Task: estimate the GW (G0W0@PBE) result for indium aluminum arsenide (In2AlAs3) (P3m1).
Answer: calculated direct gap Eg,dir 0.838 eV

Task: estimate the r2SCAN+D3(BJ) result for tantalum tin selenide (TaSn3Se8) (P2/m) (under biaxial strain of +1% in the (010) plane).
Answer: distance from tin to the furthest atom in its first coordination sphere 2.790 Å and perpendicular strain ε⊥ along the (010) normal -0.282 %

Q: What does PBE+D3(BJ) give for titanium molybdenum sulfide (TiMoS4) (P-6m2) (pressure: 0.5 GPa)?
A: The D(EF) is 0.244 states/eV per atom.

Q: What does LDA give for the Ni-Ag compound NiAg2 (Immm) (remark: without LO-TO splitting)?
A: The highest phonon wavenumber at q = 0 (without LO–TO splitting) is 217 cm⁻¹.

Task: estimate the PBEsol result for rh-In2O3.
Answer: volume per atom 13 Å³ per atom
Experimentally, it has a volume of 12.61 Å³/atom (diffraction).

Q: What does LDA give for lithium manganese oxide (LiMn4O8) (R-3m)?
A: The net spin moment is 0.8 μ_B/atom.

Q: What does PET-MAD-S 1.6 (machine-learned potential) give for copper gallium selenide (CuGa5Se8) (P-42m) ([110] axis strained uniaxially by -3.6%)?
A: The volume per atom is 23 Å³ per atom.

Task: estimate the MACE-MPA-0 (machine-learned potential) result for Ta2MoN3 (P-6).
Answer: Hill-averaged shear modulus GH 68.50 GPa, modulus of elasticity (Hill average) 190.6 GPa, elastic tensor component C11 380.2 GPa, elastic tensor component C12 297.7 GPa, elastic tensor component C13 205.5 GPa and elastic tensor component C33 447.3 GPa

Q: What does PBE give for PdNi3 (Cmmm) (-3.6% biaxial strain in the (100) plane)?
A: The electronic density of states near the Fermi level (within about 0.2 eV) is 1.508 states/eV per atom, the degree of spin polarisation around EF is -75.28 % and the maximum local spin moment is 0.744 Bohr magnetons.

Q: What does PBE+D3(BJ) give for Al3B5Sb8 (Pm)?
A: The d_avg (Sb site to first-shell neighbours) is 2.298 Å.

Q: What does PBEsol give for tungsten rhenium oxide (WReO6) (P4/mmm) (pressure: 8 GPa)?
A: The volume per atom is 13 Å³ per atom.

Q: What does PW91 give for SiSn (Pm-3m)?
A: The calculated bandgap energy is 0.0 eV.